Simulation summary

PET-MAD-S 1.6 (machine-learned potential) run on NbMoRuC (P6̄m2) finished: bulk modulus = 260 GPa
PBE run on gallium(III) phosphide, (001) biaxial strain, ε = -1.5% finished: atomic volume = 20.6 Å³ per atom [measured: unstrained GaP (F-43m): volume = 20.24 Å³/atom (diffraction)]
PBEsol run on ZrNbC (R3m) finished: lowest zone-center optical phonon frequency (negative if imaginary) = 180.7 1/cm
PBE run on tantalum monophosphide (P6̄m2) finished: atomic volume = 15.9 Å³ per atom
PBEsol run on rock-salt KCl (Fm-3m) finished: atomic volume = 30.5 Å³ per atom [measured: volume = 31.15 Å³/atom (diffraction)]
PBEsol run on Y₃LuPt₄Sb₄ (P4̄3m) finished: isotropic aggregate VS = 2.286 km/s, θD from elastic constants = 267.2 K, directionally averaged hole effective mass (harmonic mean) = 0.091 m0
r2SCAN run on HfSiC₂ (P3m1), in the unit cell of TiSiC₂ finished: mean distance to the closest neighbouring atom = 1.880 angstrom, mean distance d_avg of the 4 nearest atoms from the Hf site = 2.046 angstrom
vdW-DF run on rock-salt CaTe (Fm-3m), -1% biaxial strain in the (111) plane finished: atomic volume = 33.7 Å³ per atom [measured: unstrained CaTe (Fm-3m): volume = 31.93 Å³/atom (diffraction)]
LDA run on Nowotny–Juza lithium zinc phosphide, under 3 GPa pressure finished: atomic volume = 14.1 Å³ per atom [measured: LiZnP (F-43m) at ambient pressure: volume = 16.08 Å³/atom (diffraction)]
LDA run on ordered Cd₀.₅Hg₀.₅S (P3m1), under 6 GPa pressure finished: atomic volume = 22.7 Å³ per atom
PBEsol run on zinc-blende boron monophosphide finished: GH = 163.6 GPa, isotropic Young's modulus in the Voigt–Reuss–Hill (VRH) scheme = 371.1 GPa, C11 = 346.1 GPa, C12 = 80.77 GPa, C44 = 188.2 GPa, Poisson's ratio from the Hill-averaged bulk and shear moduli = 0.135 [measured: shear modulus = 136 GPa, Young's modulus = 324 GPa, C11 = 315 GPa (cubic, single crystal, 298 K), C12 = 100 GPa (293 K), C44 = 160 GPa (293 K), Poisson's ratio = 0.19]
LDA run on c-boron nitride finished: computed band-gap energy = 4.35 eV [measured: band gap = 6.4 eV (zincblende, 300 K, indirect)]